Computed values

With WC, we obtain for BN (F-43m) (-1% biaxial strain in the (111) plane) a calculated direct gap E_g,dir of 8.653 eV. Measurements on BN (hexagonal (h-BN), P63/mmc) find a smallest direct gap of 6.4 eV (film, 300 K, photocurrent spectroscopy).

With HSE, we obtain for ZrSiC2 (P3m1, no. 156) a calculated direct gap E_g,dir of 1.581 eV.

With GW (G0W0@PBEsol), we obtain for wurtzite BeTe a calculated direct gap E_g,dir of 3.771 eV. Experimentally, BeTe (F-43m) has a smallest direct gap of 4.1 eV (298 K).

Calculations on zinc-blende ZnS (1.5 GPa) with HSE06@PBE yield a calculated direct gap E_g,dir of 3.495 eV. As measured, ZnS (β, zincblende, F-43m) at ambient pressure has a band gap of 3.84 eV.